orthorhombic ZnGeN2 (100) surface [Pna2_1, no. 33], 13.8-Å-thick slab | HSE06@PBE | electron affinity (EA) 4.3 eV
monoclinic AlGaO3 (100) surface, 11.8-Å-thick slab | HSE06@PBE | electron affinity (EA) 3.4 eV
ordered Mg0.25Zn0.75S0.5Se0.5 (11-20) surface [P3m1, no. 156], 4.0-Å-thick slab | DFT-r2SCAN | electron affinity (EA) 3.1 eV
Hf2 S4 Se2 Zr1 [C2/m, no. 12], isolated sheet, 2-layer slab | r2SCAN+D3(BJ) | electron affinity (EA) 5.1 eV
ordered AlTe0.5Se0.25S0.25, isolated sheet | DFT-HSE06 (remark: doubtful) | electron affinity (EA) 3.5 eV
galena (PbS), (110) slab, 8.5-Å-thick slab | DFT-PBEsol | electron affinity (EA) 3.4 eV [experimental value: PbS (Fm-3m): electron affinity 4.6 eV (300 K)]
Sb2 Sn1 Te4 [R-3m, no. 166], isolated sheet, 2-layer slab | MS2 | electron affinity (EA) 4.4 eV
InGaN2 [P3m1], (11-20) surface, 8.4 Å film | revPBE+D3(BJ) | electron affinity (EA) 4.4 eV
ordered Al0.5Ga0.5P (11-20) surface [P3m1, no. 156], 3.9-Å-thick slab | DFT-PBEsol | electron affinity (EA) 3.7 eV
β-Y2Si2O7 (110) surface [C2/m, no. 12], 10.8-Å-thick slab | HSE06@PBE | electron affinity (EA) 1.8 eV
aluminum gallium arsenide (AlGa2As3) [P3m1, no. 156], (11-20) slab, 6.0-Å-thick slab | DFT (LDA) | electron affinity (EA) 4.9 eV
α-GeSe [Pnma, no. 62], isolated sheet, 2-layer slab | DFT (LDA) | electron affinity (EA) 3.7 eV [experimental value: GeSe (Pnma): electron affinity 4.27 eV (ionisation energy less the band gap)]
ordered AgAl0.5Ga0.5AsI (100) surface [C2, no. 5], 6.1-Å-thick slab | PBEsol+D3 | electron affinity (EA) 3.5 eV
ordered Sc0.25In0.25Al0.5N (11-20) surface [P3m1, no. 156], 8.3-Å-thick slab | r2SCAN+D3(BJ) | electron affinity (EA) 3.1 eV
AgAuTe [Cmcm], (100) surface, 4.4 Å film | DFT-PBEsol | electron affinity (EA) 3.5 eV
InCl, sheet | HSE06@PBE | electron affinity (EA) 2.3 eV
Bi1 Sb1 Se3 [R3m, no. 160], isolated sheet, 1 monolayer | PBE+D3(BJ) (remark: doubtful) | electron affinity (EA) 4.9 eV
Si (001) surface, hydrogen-terminated film, 4.1 Å thick | DFT-PBE | electron affinity (EA) 3.4 eV
S3 Se3 Sn2 Ti1 [R3, no. 146], isolated sheet, 3-layer slab | DFT-HSE06 (remark: doubtful) | electron affinity (EA) 6.0 eV
Mg2ZnO3 [Immm], (010) surface, 6.3 Å film | DFT-PBEsol | electron affinity (EA) 2.6 eV
SnSi2 [P3m1], (11-20) surface, 6.2 Å film, hydrogen-capped | DFT-PBEsol | electron affinity (EA) 3.4 eV
Al1 I1 Li1 P1 (11-20) surface [R3m, no. 160], 6.3-Å-thick slab | vdW-DF-cx (remark: doubtful: the cells may differ in a second way, such as a distortion that only some of them made, so their differences needn't come from the stated change) | electron affinity (EA) 3.5 eV
rhombohedral Sb2Se3 [R-3m, no. 166], isolated sheet, 1 monolayer | PBE+D3(BJ) | electron affinity (EA) 4.8 eV [experimental value: Sb2Se3 (Pnma): electron affinity 4.15 eV]
ilmenite-type LiNbO3 (11-20) surface, 10.4-Å-thick slab | HSE06@PBE | electron affinity (EA) 2.6 eV [experimental value: LiNbO3 (R3c): electron affinity 1.5 eV]